Computed values

Co2NiZnN in P4/mmm
functional: PET-OMat-S (machine-learned potential)
remark: without LO-TO splitting
ω_max(Γ): 601 cm-1

CdZn2SeTe2 in P2, +1.2% uniaxial strain along [010]
functional: PET-OMAD-S (machine-learned potential)
remark: without LO-TO splitting
ω_max(Γ): 202 cm-1

MgYSn2 in P4/mmm, +1.5% shear strain between [001] and [110]
functional: PET-OMat-S (machine-learned potential)
remark: without LO-TO splitting
ω_max(Γ): 203 cm-1

wurtzite Si0.5Ge0.5, +2.4% shear strain between [11-20] and [0001]
functional: hybrid DFT (HSE06)
remark: without LO-TO splitting
ω_max(Γ): 420 cm-1
experimental value: Si0.5Ge0.5 (diamond-type random alloy, Fd-3m): highest zone-centre phonon = 490 cm⁻¹ (film, 300 K, Raman scattering)

Ag2Pt5 in I4/mmm
functional: DFT-PBEsol
remark: without LO-TO splitting
ω_max(Γ): 190 cm-1

ordered Cs1.5Li1.5As in R-3m
functional: WC
remark: without LO-TO splitting
ω_max(Γ): 497 cm-1

MgGa2GeN4 in Pm
functional: DFT-PBEsol
remark: without LO-TO splitting
ω_max(Γ): 797 cm-1

TaFeAuAl in F-43m
functional: hybrid DFT (HSE06)
remark: not the ground state; without LO-TO splitting
ω_max(Γ): 246 cm-1

Ti4WRu3 in P4/mmm
functional: DFT-PBEsol
remark: without LO-TO splitting
ω_max(Γ): 364 cm-1

Ba3Au2Zn2As4 in P-3m1, +3% uniaxial strain along [1-100], other dimensions held
functional: SevenNet-l3i5 (machine-learned potential)
remark: without LO-TO splitting
ω_max(Γ): 169 cm-1

ZnSiN2 in I-42d, +2.4% biaxial strain in the (001) plane
functional: DFT-PBEsol
remark: without LO-TO splitting
ω_max(Γ): 861 cm-1

ordered Ga0.8Al0.2P0.8Sb0.2 in Imm2
functional: MACE-MPA-0 (machine-learned potential)
remark: without LO-TO splitting
ω_max(Γ): 411 cm-1

Ge2BiSbSe5 in Cm, -1% uniaxial strain along [100]
functional: DFT-PBEsol
remark: without LO-TO splitting
ω_max(Γ): 185 cm-1

Pb2Si in P3m1
functional: PET-MAD-S 1.6 (machine-learned potential)
remark: without LO-TO splitting
ω_max(Γ): 287 cm-1

Ta2NbWRu2 in Cmmm
functional: HSEsol
remark: without LO-TO splitting
ω_max(Γ): 250 cm-1

LaZnGe in P4/nmm
functional: PET-OMAD-S (machine-learned potential)
remark: without LO-TO splitting
ω_max(Γ): 193 cm-1

Sb2Te5 in Fdd2
functional: DFT (r2SCAN)
remark: without LO-TO splitting
ω_max(Γ): 194 cm-1

Cd4Zn3S6Se in R3m, at 3 GPa
functional: MACE-MPA-0 (machine-learned potential)
remark: without LO-TO splitting
ω_max(Γ): 331 cm-1

TiNbC2 in R3m
functional: vdW-DF3-opt2
remark: without LO-TO splitting
ω_max(Γ): 704 cm-1

ZrIr2Pt in P4/mmm
functional: DFT (LDA)
remark: without LO-TO splitting
ω_max(Γ): 217 cm-1

C11b Ti2Pd, -2.25% uniaxial strain along [100]
functional: PET-OMAD-S (machine-learned potential)
remark: without LO-TO splitting
ω_max(Γ): 312 cm-1

AgAlGe in F-43m
functional: DFT-PBEsol
remark: without LO-TO splitting
ω_max(Γ): 225 cm-1

CsYCdCl6 in P312
functional: DFT-PBEsol
remark: without LO-TO splitting
ω_max(Γ): 260 cm-1

ZnAlAsS in R3m, +3% biaxial strain in the (10-10) plane
functional: DFT (r2SCAN)
remark: without LO-TO splitting
ω_max(Γ): 382 cm-1